Simulation summary

orthorhombic indium vanadium oxide (InVO4) (Cmmm, orthorhombic) (lattice fixed to that of GaVO4) was studied in DFT-PBEsol, where its calculated band-gap energy equals 0.8 eV. VTi2NbSi8 (Amm2) was studied in DFT-PBE, where its calculated band-gap energy equals 0.0 eV. Within DFT-PBEsol, rhombohedral cadmium vanadium nitride (CdVN2) (R-3m, rhombohedral) (lattice fixed to that of MnVN2) is found to have a calculated band-gap energy of 0.0 eV. Within PW91, In3ScO6 (R-3) (R-3 order with 12% unlike pairs) is found to have a calculated band-gap energy of 2.2 eV. Within DFT-PBE, orthorhombic cerium nickel silicide (CeNiSi2) (Cmcm, orthorhombic) is found to have a calculated band-gap energy of 0.0 eV. In the lab, it shows a band gap of 0 eV (a metal, no gap). Within GW (G₀W₀@PBEsol), cubic Li3Sb (+1.2% equibiaxial strain in (111)) is found to have a calculated band-gap energy of 1.3 eV. In the lab, unstrained Li3Sb (β, Fm-3m) shows a band gap of 1.25 eV. Within GW (G₀W₀@PBE), trigonal potassium thallium bromide (KTlBr2) (P-3m1, trigonal) is found to have a calculated band-gap energy of 5.1 eV. Within DFT-PBE, hexagonal Tl3Mg intermetallic (P6_3/mmc, hexagonal) (+3% strain applied along the [11-20] axis) is found to have a calculated band-gap energy of 0.0 eV. cubic LiPb2O6I (Fm-3m, cubic) was studied in DFT-PBEsol, where its calculated band-gap energy equals 2.5 eV. Within HSE06@PBE, orthorhombic aluminum hydride (AlH3) (Pnnm, orthorhombic) (-1.5% equibiaxial strain in (010)) is found to have a calculated band-gap energy of 4.4 eV. When unstrained AlH3 (R-3c) is measured, the optical gap is 3.72 eV (powder, UV-vis diffuse reflectance absorption edge). Within DFT (LDA), cubic ordered Al0.75In0.25N (Pm-3m, cubic) (-3% uniaxial deformation along [110], cell otherwise fixed) is found to have a calculated band-gap energy of 2.0 eV. Within SCAN, orthorhombic titanium tin oxide (TiSn3O8) (Fmm2, orthorhombic) (3 GPa) is found to have a calculated band-gap energy of 3.2 eV.